At the PBE+D3 level, a two-dimensional (2D) nanosheet of 1T-SnSSe (2-layer stack) shows an electron effective mass of 0.34 electron masses.
According to PET-OMat-S (machine-learned potential), the orthorhombic HfWO4(010) surface (space group Cmmm) (film thickness 3.5 Å) has a surface energy of 1.46 J/m².
At the PET-OMat-S (machine-learned potential) level, the neutral Ni vacancy (VNi) in tetragonal CoNiCuAl (space group I-4m2) (32-atom supercell, referenced to the pure elements) shows a formation energy of 1.26 eV.
At the DFT-LDA level, the (110) surface of NbPt2 (space group Immm) (9.1 Å film) shows a density of states within about 0.2 eV of the Fermi level of 0.628 states/eV per atom.
According to r²SCAN, the neutral B vacancy (VB) in AlB2-type titanium diboride (space group P6/mmm) (calculated in a cell of 24 atoms) has a density of states within about 0.4 eV of the Fermi level of 0.248 states/eV per atom.
At the GGA-PBE level, a (0001) slab of ruthenium metal (Ru) (film thickness 10.6 Å) shows a surface energy of 2.67 J/m².
At the AM05 level, a neutral interstitial H atom (H_i) in tetragonal calcium tungsten oxide (CaWO4) (space group I41/a) (24-atom supercell, referenced to the pure elements) (remark: doubtful: it includes the strain energy of another functional's geometry) shows a formation energy of 1.69 eV.
At the DFT-LDA level, Fe substituting for V in MoVS4 (space group P-6m2) (1 in 4) shows a density of states within about 0.4 eV of the Fermi level of 0.161 states/eV per atom and a largest spin moment on one atom of 0.000 μB.
At the GGA-PBEsol level, triclinic Ga3Al9O16N2 (space group P1) (mid pair) shows a net spin moment of the cell of 2 μB, a largest spin moment on one atom of 0.570 μB and an interaction energy of the pair (negative for attraction) of 0.207 eV.
According to PET-MAD-S 1.6 (machine-learned potential), the α′-Ag3In(111) surface (space group Pm-3m) (film thickness 9.8 Å) has a surface energy of 0.71 J/m².
At the rVV10 level, a two-dimensional (2D) nanosheet of hexagonal WSeTe (space group P63mc) (1L) (remark: doubtful) shows an ionization energy of 4.72 eV.
According to GGA-PBEsol, a (110) slab of tetragonal titanium(IV) sulfide (TiS2) (space group I-42d) (film thickness 9.5 Å) has an electron affinity of 5.29 eV.
At the rVV10 level, a two-dimensional (2D) nanosheet of orthorhombic PbSnO2 (space group Pmm2) (1L) shows a cleavage energy of 0.48 J/m².
At the r²SCAN level, monoclinic W2MoC3 (space group Cm) shows a formation energy of -0.21 eV per atom.
According to RPBE, the (11-20) surface of trigonal BaSi2 (space group P-3m1) (8.2 Å film) has a density of states within about 0.2 eV of the Fermi level of 0.340 states/eV per atom.
At the r²SCANh level, P substituting for O (next to 2 Ta) in Ba2ScTaO6 (space group Amm2) (16.7% P) shows a theoretical widest gap near the Fermi level of 0.561 eV, a theoretical gap between filled and empty levels of 0.000 eV, a net spin moment of the cell of 1 μB and a largest spin moment on one atom of 0.362 μB. In experiments on undoped Ba2ScTaO6 (Fm-3m), the band gap is 4.66 eV (powder, diffuse reflectance).
According to r²SCAN+rVV10, the neutral Sn vacancy (VSn) in cubic AuSn2 (space group Fm-3m) (in the tin-rich limit, using a cell of 24 atoms) (remark: doubtful: it includes the strain energy of another functional's geometry) has a formation energy of -0.05 eV.
At the DFT-LDA level, the rhombohedral AgCu3O2(0001) surface (space group R-3m) (film thickness 12.5 Å) shows an electron affinity of 5.07 eV.
At the PET-OMAD-S (machine-learned potential) level, tetragonal LaAuAl3 (space group I4mm) shows a formation energy of -0.61 eV per atom.
According to GGA-PBEsol, a (010) slab of shcherbinaite (vanadia) (film thickness 17.3 Å) has a theoretical band gap of 1.02 eV. In experiments on bulk V2O5 (orthorhombic, Pmmn), the optical gap is 2.2 eV (single crystal, optical absorption edge).
At the GGA-PBE level, a neutral Mg-on-Y antisite in C14 Mg2Y (space group P63/mmc) (36-atom cell, Y-rich) (remark: doubtful: it includes the strain energy of another functional's geometry) shows a formation energy of 0.34 eV.
According to GGA-PBEsol, neutral Sr on the Ta site (SrTa) in cubic perovskite SrTaO3 (40-atom supercell, referenced to the pure elements) has a formation energy of 1.98 eV.
At the r²SCAN level, substitutional P (PGe) (site 2 of 2) in R8 germanium (space group R-3) (1 of 32 replaced) shows a lattice constant a of 9.879 Å, a lattice constant c of 5.926 Å, a mean distance from the doped site to its 4 nearest neighbours of 2.452 Å and a change in volume per atom of 0.021 %.
According to GGA-PBE, the tetragonal TiBrCl(100) surface (space group P4/nmm) (film thickness 11.5 Å) has an ionization energy of 4.42 eV.